As measured, CdS (P63mc) has a band gap of 2.45 eV (wurtzite, direct). With PBEsol0, we obtain for hexagonal cadmium sulphide a computed band-gap energy of 2.58 eV.
With GGA-PBE, we obtain for Mn<sub>3</sub>NiCu<sub>2</sub>Al<sub>6</sub> (P2/m) (at 4.5 gigapascals) a net magnetic moment μ of 0.50 μB/atom.
Calculations on CaCdSn (P-62m) with LDA yield a DOS within ~0.2 eV of E<sub>F</sub> of 0.133 states/eV per atom.
With GGA-PBE, we obtain for cobalt distannide (I4/mcm) (remark: without LO-TO splitting) a highest Γ-point phonon frequency of 225 cm-1.
When unstrained ScPb2NbO6 (alloy, Pm-3m) is measured, the band gap is 3.2 eV (optical absorption edge). With GGA-PBE, we obtain for ScPb<sub>2</sub>NbO<sub>6</sub> (Pmm2) (-4.5% biaxial (010) strain at constant perpendicular cell length) a computed band-gap energy of 2.34 eV.
With PBE0@PBE, we obtain for Tl2InGaF6 (Fm-3m) a computed E<sub>g</sub>^dir of 3.522 eV.
With r²SCAN, we obtain for SnSi<sub>5</sub>C<sub>4</sub>Ge<sub>2</sub> (P3m1) (biaxial ε<sub>∥</sub> = +1.5%, (10-10) plane) a mean atomic volume of 14.7 A^3/atom.
With PET-OMAD-S (machine-learned potential), we obtain for Cu<sub>3</sub>Zn<sub>2</sub>Al<sub>5</sub> (Cm) (uniaxial [001] strain of -2.4%) an elastic strain energy of 2.233 meV/atom and a σ (uniaxial, tension positive) of -2.121 GPa.
Calculations on InGa<sub>2</sub>N<sub>3</sub> (Cm) (biaxial ε<sub>∥</sub> = +2%, (100) plane) with PET-OMAD-S+D3(BJ) (machine-learned potential) yield an elastic strain energy of 10.68 meV/atom and a mean in-plane stress σ<sub>∥</sub> (positive = tensile) of 6.646 GPa.
With r2SCANh, we obtain for K<sub>4</sub>AgAuP<sub>2</sub> (C2/m) (100% unlike-species pairs, C2/m ordering) a computed band-gap energy of 1.75 eV.
Calculations on RuRh2Ni (P3m1) (on the lattice of RuCo2Ni) with GGA-PBEsol yield a DOS within ~0.2 eV of E<sub>F</sub> of 1.167 states/eV per atom, an average band velocity magnitude at E<sub>F</sub> of 3.687 10⁵ m/s, a polarization-averaged intraband plasma energy of 7.243 eV, a Drude ħω_p (ab-plane component) of 7.534 eV, an unscreened plasma frequency along c of 6.624 eV and a direction-averaged ρλ of 4.701 10⁻¹⁶ Ω m².
With GGA-PBE, we obtain for HfZr<sub>3</sub>O<sub>8</sub> (P-42m) an effective mass of electrons of 0.81 mₑ.
Calculations on KCrSe<sub>2</sub> (R-3m) with GGA-PBE yield a highest spin magnetic moment among all atomic sites of 2.849 μ_B.
Calculations on Al<sub>3</sub>PAsSb (P3m1) with GGA-PBE yield a length of lattice vector a of 4.113 Å, a c of 10.12 Å, a crystallographic density D<sub>x</sub> of 3.458 g/cm³ and an average distance from each atom to its closest neighbor of 2.469 Å.
With LDA, we obtain for cubic YSn<sub>3</sub> (uniaxial [111] strain of -3.6%) an average band velocity magnitude at E<sub>F</sub> of 6.858 10⁵ m/s.
In the lab, NiGe (Pnma) shows a volume of 13.40 Å³/atom (diffraction). Calculations on nickel germanide (F-43m) with LDA yield a mean atomic volume of 17.2 A^3/atom.